- Zr₂HgAl [I4/mmm, No. 139]: PET-OMat-S (machine-learned potential) compression modulus 99 GPa
- Ti₅Mn₃ [P4/mmm, No. 123]: DFT-PBEsol E_f -0.22 eV per atom
- D019 Fe₃Ge [P6₃/mmc, No. 194], +1.2% [0001] uniaxial strain: DFT-r2SCAN theoretical energy gap 0.00 eV
- Ca₃Ga₂O₆ [I4/mmm, No. 139], +2% [100] uniaxial strain, lateral dimensions fixed: DFT-HSE06 theoretical direct gap E_g,dir 3.907 eV, median optical transition energy E_med 10.12 eV
- HfZr2N2 [Immm]: DFT-PBEsol near-Fermi-level density of states (DOS, window half-width ≈ 0.2 eV) 0.465 states/eV per atom, G_VRH 108.4 GPa, polycrystalline Young's modulus (Hill) 275.8 GPa, isotropic Poisson ratio (VRH) 0.273, polycrystalline longitudinal elastic wave velocity v_l 6.149 km s⁻¹, S-wave velocity of the polycrystalline material 3.439 km s⁻¹
- C₆H₈In₂O₄ [P-1, No. 2]: rVV10 compression modulus 26 GPa
- CuPtO₃ [Cmmm, No. 65]: TPSS (remark: doubtful: it includes the strain energy of another functional's geometry) E_f -0.50 eV per atom
- iron digermanide [P4/mmm, No. 123], magnetic moments reversed on every other (001) plane: DFT-r2SCAN maximum local spin moment 1.687 μ_B, total energy with respect to the ferromagnetically initialised solution 11.24 meV per Fe atom; vs observed: FeGe2 (tetragonal Al2Cu type, I4/mcm): ordered moment = 1.2 μB (for Fe)
- YScAu₂Cd₂ [P4/mmm, No. 123], (110)-plane biaxial strain: -1.5%: DFT-PBEsol cell volume per atom 19.9 Å3/atom
- CaSbO₃ [R-3, No. 148], cell parameters taken from CaBiO₃: DFT-r2SCAN median optical transition energy E_med 5.777 eV
- SrCoCuZn [R3m, No. 160]: HSE12s total magnetic moment per atom 0.50 μB per atom
- germanium(II) telluride [Pm-3m, No. 221]: DFT-PBEsol near-Fermi-level density of states (DOS, window half-width ≈ 0.2 eV) 0.632 states/eV per atom, Fermi velocity averaged over the Fermi surface 10.18 10⁵ m/s
- Fe₂Pd₈Ga [C2/m, No. 12]: PET-OMat-S (machine-learned potential) (remark: without LO-TO splitting) highest-frequency Γ mode without LO–TO splitting 236 cm-1
- TiSiP [P4/nmm]: DFT-r2SCAN compression modulus 144 GPa
- tetrabromomethane [I-42m, No. 121], at a pressure of 1 GPa: HSE06+D3 volume strain ε_V -13.98 %
- MnFe₅Co₆ [Cmmm, No. 65]: DFT-PBEsol (remark: doubtful) near-Fermi-level density of states (DOS, window half-width ≈ 0.4 eV) 1.352 states/eV per atom, spin polarisation of the electronic states near the Fermi level -9.09 %, G_VRH 101.6 GPa, polycrystalline Young's modulus (Hill) 241.6 GPa, maximum local spin moment 2.262 μ_B, isotropic Poisson ratio (VRH) 0.189
- Pb₃MgSnSe₅ [R-3m, No. 166], R-3m-ordered, unlike-pair fraction 33%: DFT-HSE06 (remark: doubtful: it includes the strain energy of another functional's geometry) energy relative to the R3m ordering 0.018 meV/atom
- SiC [P3m1], +2% uniaxial strain along [1-100]: DFT (LDA) m_h* (harmonic average over directions) 0.653 m₀, total energy per atom referenced to zero strain 5.948 meV/atom, uniaxial tensile stress (negative in compression) 9.362 GPa; vs observed: unstrained SiC (phase not stated): hole mass = 1 m_e (mean value)
- CCrMo [P3m1]: PET-OMat-S (machine-learned potential) lowest zone-centre optic mode frequency (negative when imaginary) 64.66 cm-1
- InB2NAsP [Pm]: WC (remark: doubtful: the gap is so narrow that the bands may be crossed or inverted) theoretical direct gap E_g,dir 0.077 eV
- Pb₃Te₂Br₂ [C2/m, No. 12], (001)-plane biaxial strain: +0.75%: DFT-r2SCAN cell volume per atom 38.8 Å3/atom
- Ti₈AgPdZn₂ [I4/mmm, No. 139], +1% [001] uniaxial strain: DFT-HSE06 theoretical energy gap 0.00 eV
- Ta₃Zr₂CN₄ [P3m1, No. 156]: r2SCAN+SOC cell volume per atom 11.5 Å3/atom
- Cs₂Zn₂BiP [P-6m2, No. 187]: DFT-r2SCAN E_f -0.36 eV per atom